{"formula": "Ti3C2Si MAX phase", "case": "(0001) biaxial strain, ε = +0.8%", "xc": "DFT-LDA", "cell volume per atom [Å³/atom]": 11.6, "observed": "unstrained Ti3C2Si (P63/mmc): volume = 11.89 Å³/atom (diffraction)"}